Simulation summary

According to r2SCAN meta-GGA, CaTbScO₄ (space group #62) has a volume of 12.6 Å³/atom.

At the r2SCAN meta-GGA level, Nb4Fe5Si3 (space group R-3m) shows a volume of 13.4 Å³/atom.

According to r2SCANh, RhNbO₄ (space group #60) has a volume of 10.8 Å³/atom.

At the r2SCAN+rVV10 level, Rb₂InAlS₄ (space group #5) shows a volume of 29.4 Å³/atom.

According to HSE06 hybrid DFT, thortveitite-type Mg₂As₂O₇ has a volume of 11.8 Å³/atom. In experiments on it, the volume is 11.77 Å³/atom (diffraction).

At the r2SCAN meta-GGA level, AgNb₂Se₄ (space group #63) shows a volume of 23.0 Å³/atom.

According to r2SCAN meta-GGA, Na2AlWO5F (space group Imma) has a volume of 12.3 Å³/atom.

At the r2SCAN+rVV10 level, AgAl₃ (space group #221) shows a volume of 16.4 Å³/atom.

According to r2SCAN+rVV10, InAlN₂ (space group #122) has a volume of 12.6 Å³/atom.

According to r2SCAN+rVV10, CdBeTe₂ (space group #122) has a volume of 27.8 Å³/atom.

At the r2SCAN meta-GGA level, Hf₂InB₃ (space group #12) (NM calculation) shows a volume of 13.0 Å³/atom.

At the r2SCAN+rVV10 level, arsenolite (As4O6) (space group Fd-3m) shows a volume of 16.3 Å³/atom. In experiments on it, the volume is 16.98 Å³/atom (diffraction).